Computed values

Compound; Space group; Case; experiment; Functional; Result
AlTiIrW; No. 216; -; -; MS2; formation enthalpy -0.2 eV/atom
AISe; No. 166; uniaxial strain ε = +1.5% along [1-100]; unstrained AgInSe2 (I-42d): volume 27.27 Å³/atom (diffraction); HSE06; cell volume per atom 23 Å3/atom
MgK2GeSe3S; No. 8; -; -; vdW-DF2; cell volume per atom 29 Å3/atom
Nb2W; P-3m1; -; -; PBEsol; "density of states within about 0.4 eV of the Fermi energy 0.931 states/eV per atom; Γ-point frequency of the computational cell's topmost phonon branch 254.2 cm⁻¹"